{"formula": "TaCu", "sg": "R-3m", "xc": "MACE-MPA-0 (machine-learned potential)", "average volume per atom [Å^3/atom]": 15}
{"formula": "hexagonal Ga2InP3", "sg": "P6_3mc, No. 186", "case": "neutral In_Ga defect (site 2 of 2), 36-atom cell, from the pure elements", "xc": "AM05", "remark": "doubtful: it includes the strain energy of another functional's geometry", "energy of formation [eV]": 0.3}
{"formula": "monoclinic sodium antimonite (NaSbO2)", "sg": "C2/c, No. 15", "xc": "PBEsol", "electron band mass [m_e]": 0.40}
{"formula": "triclinic Ga6As3PSb2", "sg": "P1, No. 1", "xc": "r2SCAN+D3(BJ)", "remark": "doubtful: it includes the strain energy of another functional's geometry", "formation energy per atom [eV atom⁻¹]": -0.4}
{"formula": "zinc blende gallium(III) phosphide", "sg": "F-43m, No. 216", "xc": "PET-MAD-S 1.6+D3(BJ) (machine-learned potential)", "G_VRH [GPa]": 50.47, "E_VRH [GPa]": 125.4, "elastic tensor component C11 [GPa]": 126.5, "elastic tensor component C12 [GPa]": 58.49, "elastic tensor component C44 [GPa]": 65.79, "polycrystalline Poisson's ratio ν (Hill average)": 0.242, "observed": "shear modulus 56.5 GPa, Young's modulus 140 GPa, C11 140.5 GPa (cubic), C12 62.5 GPa (cubic, single crystal), C44 70.33 GPa (single crystal, 300 K), Poisson's ratio 0.31 (single crystal)"}
{"formula": "orthorhombic cesium lead tribromide", "case": "(010)-oriented surface, 4.5 Å film", "xc": "PBEsol", "mean nearest-neighbor separation [Å]": 2.918, "film thickness (nucleus to nucleus) [Å]": 5.161, "shortest interatomic distance [Å]": 2.731}
{"formula": "Hf3Sc", "case": "thin film exposing the (0001) face, about 10 Å thick, with Ta for the outermost Hf", "xc": "PBEsol", "calculated Eg [eV]": 0.0}
{"formula": "Sn2AgAu", "case": "thin film exposing the (10-10) face, about 7 Å thick", "xc": "LDA", "work function [eV]": 4.5}
{"formula": "trigonal Nb2Ta2Ba5O15", "sg": "P-3m1, No. 164", "xc": "SevenNet-l3i5+D3(BJ) (machine-learned potential)", "G_VRH [GPa]": 57.62, "E_VRH [GPa]": 148.6, "elastic tensor component C11 [GPa]": 221.4, "elastic tensor component C12 [GPa]": 77.02, "elastic tensor component C13 [GPa]": 71.42, "elastic tensor component C33 [GPa]": 181.8}
{"formula": "trigonal ordered InP0.5Sb0.5", "sg": "P3m1, No. 156", "case": "(11-20)-oriented surface, 4.4 Å film", "xc": "PET-MAD-S 1.6 (machine-learned potential)", "E_surf [J/m²]": 0.4}
{"formula": "tetragonal Ni2SrAs2", "sg": "I4/mmm, No. 139", "case": "neutral Vac_As defect, 25-atom cell", "xc": "PBE", "mean outward NN displacement Δr around the defect [Å]": 0.551, "maximum atomic displacement in the host lattice [Å]": 0.556}
{"formula": "molybdenum diselenide (MoSe2)", "case": "freestanding sheet", "xc": "r²SCAN", "valence band maximum below the vacuum level [eV]": 5.5}
{"formula": "Sn4As3", "sg": "R-3m", "case": "(10-11) surface, 10.6 Å film", "xc": "PBE+D3(BJ)", "work function [eV]": 4.3}
{"formula": "trigonal Al2GaPAs2", "sg": "P3m1, No. 156", "case": "neutral Ga_Al defect (next to 1 As and 3 P), 24-atom cell, from the pure elements", "xc": "PBEsol", "energy of formation [eV]": 0.3}
{"formula": "GeSi2", "sg": "P3m1", "case": "Sb substituting for Ge (next to 3 Ge and 1 Si), 1 in 12", "xc": "LDA", "length of lattice vector a [Å]": 3.875, "length of lattice vector c [Å]": 19.19, "average distance from the dopant site to its 4 nearest neighbors [Å]": 2.574, "ΔV/V (per-atom volumes) [%]": 1.397}
{"formula": "orthorhombic ordered Sn0.5Si0.5O2", "sg": "C222_1, No. 20", "xc": "PBE0@PBE", "calculated lowest direct band-gap energy E_dir [eV]": 5.529}
{"formula": "Pt2Mo-type Ni2V", "case": "(001)-oriented surface, 11.3 Å film", "xc": "r²SCAN", "work function [eV]": 4.9}
{"formula": "cubic CoTi", "sg": "Pm-3m, No. 221", "case": "(110)-oriented surface, 8.3 Å film", "xc": "r²SCAN", "remark": "doubtful", "work function [eV]": 4.1}
{"formula": "CdH2O2", "sg": "P-3m1", "xc": "rev-vdW-DF2", "average volume per atom [Å^3/atom]": 10, "observed": "CdH2O2 (Cm): volume 9.85 Å³/atom (diffraction)"}
{"formula": "TiTaRe2", "sg": "Fm-3m", "xc": "PBE", "length of lattice vector a [Å]": 6.325}
{"formula": "cesium iodide (CsI)", "case": "thin film exposing the (001) face, about 8 Å thick, with Tl for the outermost Cs", "xc": "r²SCAN", "valence band maximum below the vacuum level [eV]": 6.0}
{"formula": "monoclinic TaAsP", "sg": "C2/m, No. 12", "case": "neutral Vac_Ta defect, 36-atom cell", "xc": "r²SCAN", "mean outward NN displacement Δr around the defect [Å]": 0.038, "maximum atomic displacement in the host lattice [Å]": 0.203}
{"formula": "B1 barium sulphide", "case": "N_S defect, 6.25% N", "xc": "PBE", "remark": "doubtful", "largest atomic spin magnetic moment [μB]": 0.846}
{"formula": "hexagonal molybdenum mononitride (MoN)", "sg": "P6_3/mmc, No. 194", "case": "neutral Vac_Mo defect (site 1 of 2), 32-atom cell, N-rich", "xc": "PET-MAD-S 1.6 (machine-learned potential)", "energy of formation [eV]": -0.5}
{"formula": "body-centered cubic tantalum metal", "case": "(110)-oriented surface, 7.0 Å film", "xc": "PBEsol", "work function [eV]": 4.9, "observed": "work function 4.8 eV (bcc, single crystal, (110) face, thermionic emission)"}
{"formula": "trigonal Cd2AsCl", "sg": "P3m1, No. 156", "case": "(11-20)-oriented surface, 4.5 Å film", "xc": "r2SCAN+D3(BJ)", "remark": "doubtful: it includes the strain energy of another functional's geometry", "E_surf [J/m²]": 0.2}
{"formula": "trigonal In6P3Sb2As", "sg": "P31m, No. 157", "xc": "PET-OMAD-S+D3(BJ) (machine-learned potential)", "G_VRH [GPa]": 22.71, "E_VRH [GPa]": 60.24, "maximum zone-centre phonon frequency ω_max of the modelled cell [cm⁻¹]": 312.2, "excess enthalpy over a mechanical mixture of P3m1 In2PAs and P3m1 In2PSb [meV per atom]": -1.515, "polycrystalline Poisson's ratio ν (Hill average)": 0.326, "hardness (Vickers, empirical estimate) [GPa]": 3.429}
{"formula": "orthorhombic cadmium orthostannate (Cd2SnO4)", "sg": "Pbam, No. 55", "xc": "MACE-MPA-0 (machine-learned potential)", "average volume per atom [Å^3/atom]": 13, "observed": "volume 12.51 Å³/atom (diffraction)"}
{"formula": "rock salt titanium mononitride", "sg": "Fm-3m, No. 225", "case": "(110)-oriented surface, 7.5 Å film", "xc": "PBEsol", "remark": "doubtful: it includes the strain energy of another functional's geometry", "E_surf [J/m²]": 3.0}
{"formula": "In2CS", "sg": "P3m1", "xc": "PBEsol", "bulk modulus B [GPa]": 74}
{"formula": "BAs", "sg": "P-6m2", "case": "sheet, 1 layer", "xc": "rev-vdW-DF2", "valence band maximum below the vacuum level [eV]": 5.1}
{"formula": "HfZrSiGeO8", "sg": "I-4m2", "xc": "PBE", "electron band mass [m_e]": 0.76}